Within LAK, tetragonal ytterbium orthovanadate (YbVO4) (space group I41/amd) is found to have a lattice parameter a of 7.067 Å and a cell length c of 6.294 Å. In experiments on it, a = 7.043, c = 6.247 Å (powder). Within AM05, Ni3Sn-type lanthanum trialuminide is found to have a V/N of 21.6 Å^3/atom. tetragonal LuAu2 (space group I4/mmm) was studied in BLYP, where its E_f equals -0.93 eV per atom. Within AM05, hafnium tin carbide MAX phase is found to have a K_0 of 151 GPa. In experiments on Hf2SnC (P63/mmc), the bulk modulus is 169 GPa (MAX phase). Within MS2, CuSO4 (space group Pnma) is found to have a lattice parameter a of 8.376 Å, a unit cell dimension b of 6.679 Å and a cell length c of 4.894 Å. In experiments on CuSO4 (Pnma), a = 8.39, b = 6.69, c = 4.83 Å (diffraction, on the paper's own axes). Within PBE0, CsCl-type zirconium cobalt is found to have a V/N of 17.1 Å^3/atom. Experimentally, it has a volume of 16.09 Å³/atom (diffraction). BiPS4 (space group Ibca) was studied in optB86b-vdW, where its V/N equals 23.7 Å^3/atom. In experiments on it, the volume is 24.13 Å³/atom (diffraction). Within BLYP, rhombohedral cobalt titanate (CoTiO3) (space group R-3) is found to have a V/N of 10.7 Å^3/atom. As measured, it has a volume of 10.31 Å³/atom (diffraction). RbOs2O6 β-pyrochlore was studied in DFT-HSE06, where its lattice parameter a equals 10.102 Å. Experiment gives it a = 10.114 Å (β-pyrochlore). hexagonal VCo3 (space group P63/mmc) was studied in PET-OMATPES (a learned potential that was trained on r²SCAN), at its own relaxed structure and not DFT's, where its V/N equals 10.5 Å^3/atom. Experiment gives VCo3 (P6/mmm) a volume of 11.21 Å³/atom (diffraction). tetragonal thorium oxyselenide (ThOSe) (space group P4/nmm) (geometry optimized with r2SCAN) was studied in B3LYP, where its calculated energy band gap equals 2.18 eV. As measured, ThOSe (P4/nmm) has a band gap of 1.65 eV (single crystal, single-crystal optical absorption). half-Heusler MnIrSn was studied in BLYP, where its lattice parameter a equals 6.247 Å. Measurements on MnIrSn (F-43m) find a = 6.182 Å (diffraction). Mg2Pb (space group Fm-3m) was studied in r²SCAN+D3, where its aggregate shear modulus equals 34.4 GPa, its effective isotropic Young modulus Y equals 82.1 GPa, its polycrystalline Poisson's ratio ν equals 0.191, its c11 equals 83.3 GPa, its c12 equals 24.8 GPa and its c13 equals 24.8 GPa. In experiments on it, the shear modulus is 28.4 GPa (Voigt average from measured stiffnesses), the Young's modulus is 68.2 GPa, the Poisson's ratio is 0.21, the C11 is 71.7 GPa and the C12 is 22.1 GPa. Within DFT-r2SCAN, β-palladium hydride is found to have a lattice parameter a of 4.102 Å. Measurements on it find a = 4.11 Å (β, NaCl type, extrapolated to stoichiometric PdH). Within DFT-PBE, orthorhombic La3Ni (space group Pnma) is found to have a lattice parameter a of 7.175 Å, a unit cell dimension b of 10.254 Å and a cell length c of 6.607 Å. Within r²SCAN0, D024 HfPd3 (space group P63/mmc) is found to have an E_f of -1.04 eV per atom. Experimentally, it has a formation enthalpy of -354 kJ/mol (powder, direct synthesis calorimetry).